DFT results

PBEsol run on AlNi (P-3m1) finished: DOS near EF (about ±0.2 eV) = 0.664 states/eV per atom, mean Fermi velocity ⟨vF⟩ = 3.852 10⁵ m/s
PBEsol run on CTiW (P3m1) (remark: doubtful) finished: bulk resistivity at room temperature = 66.6 μΩ cm
GFN1-xTB (tight binding) run on Al2As2InP (I-4m2) finished: GH = 17.26 GPa, modulus of elasticity (Hill average) = 47.56 GPa, elastic tensor component C11 = 100.6 GPa, elastic tensor component C12 = 40.74 GPa, elastic tensor component C13 = 55.02 GPa, elastic tensor component C33 = 80.48 GPa
r²SCAN run on CuPt-type AgPt finished: atomic volume = 16.0 Å³/atom
PBEsol run on ZnO (F-43m) finished: atomic volume = 11.8 Å³/atom [measured: ZnO (P63mc): volume 11.80 Å³/atom (diffraction)]
rev-vdW-DF2 run on w-BN finished: elastic tensor component C33 = 1022 GPa, elastic tensor component C44 = 330.3 GPa, Poisson's ratio from the Hill-averaged bulk and shear moduli = 0.118, Vickers hardness HV from an empirical formula = 58.01 GPa, longitudinal wave velocity of the polycrystalline aggregate = 16.00 km/s, transverse elastic wave velocity in the polycrystal = 10.53 km/s [measured: Knoop hardness 34 GPa (wurtzite (w-BN)), longitudinal speed of sound 16000 m/s (wurtzite, orientational average, inelastic X-ray scattering), transverse speed of sound 11450 m/s (wurtzite, orientational average, inelastic X-ray scattering); BN (cubic, F-43m): Poisson's ratio 0.15]
MACE-MPA-0 (machine-learned potential) run on TiRhIrAl (P4mm) finished: E_form = -0.95 eV per atom
r²SCAN run on β-cristobalite O2Si (I-42d), -1.5% biaxial strain in the (110) plane finished: atomic volume = 14.6 Å³/atom [measured: unstrained O2Si (P3221): volume 12.58 Å³/atom (298 K, diffraction)]
PET-OMAD-S (machine-learned potential) run on CsCl-type CsBr (Pm-3m) finished: atomic volume = 38.1 Å³/atom
r²SCAN run on RuSi2W (Fm-3m) finished: atomic volume = 13.2 Å³/atom
PBEsol run on CdS (Cmc2_1) finished: GH = 17.10 GPa, modulus of elasticity (Hill average) = 46.95 GPa, Poisson's ratio from the Hill-averaged bulk and shear moduli = 0.373, longitudinal wave velocity of the polycrystalline aggregate = 4.180 km/s, transverse elastic wave velocity in the polycrystal = 1.881 km/s, Debye characteristic temperature from elastic data = 216.5 K [measured: CdS (P63mc): shear modulus 15 GPa, Young's modulus 45 GPa, longitudinal speed of sound 4.47 km/s, transverse speed of sound 1.79 km/s, Debye temperature 215 K (from elastic constants, low-temperature limit, T = 0); CdS (hexagonal, P63mc): Poisson's ratio 0.38 (polycrystal, 293 K)]
optB88-vdW run on fcc Hf finished: DOS near EF (about ±0.2 eV) = 1.486 states/eV per atom, mean Fermi velocity ⟨vF⟩ = 4.532 10⁵ m/s